Computed values

Crystal & Space group & System & experiment & Functional & Remark & Result \\
\hline
TiGe & P4/nmm, #129 & with the lattice vectors of TiCu & - & rSCAN & - & electronic density of states at the Fermi level N(E$_F$) 0.940 states/eV per atom; mean magnitude of the group velocity on the Fermi surface 3.727 10⁵ m/s \\
Li2PdAl & F-43m & - & - & DFT-r2SCAN & - & density of states within about 0.2 eV of the Fermi energy 0.350 states/eV per atom; mean magnitude of the group velocity on the Fermi surface 8.990 10⁵ m/s \\
Pb$_2$ZrSnO$_6$ & P4/mmm, #123 & - & - & DFT-PBE & doubtful: it includes the strain energy of another functional's geometry & formation energy from the elements -1.84 eV per atom \\
ZrSi & F-43m & at 12 GPa & ZrSi (Cmcm) at ambient pressure: volume 17.49 Å³/atom (diffraction) & DFT-r2SCAN & - & cell volume per atom 24.4 A^3/atom \\
Fe2MnAlO6 & P4/mmm & at 8 GPa & - & PET-OMat-S (machine-learned potential) & - & cell volume per atom 9.8 A^3/atom \\
CaZn$_3$S$_4$ & P3m1, #156 & - & - & PET-OMAD-S (machine-learned potential) & - & formation energy from the elements -1.03 eV per atom \\
Li2AgAl & F-43m & - & - & SCAN & - & density of states within about 0.2 eV of the Fermi energy 0.302 states/eV per atom; mean magnitude of the group velocity on the Fermi surface 10.51 10⁵ m/s \\
BiSbTe3 & R3m & +6.75% shear strain between [11-20] and [1-100] & - & MACE-MPA-0+D3(BJ) (machine-learned potential) & - & strain energy 10.33 meV per atom; τ 1.487 GPa \\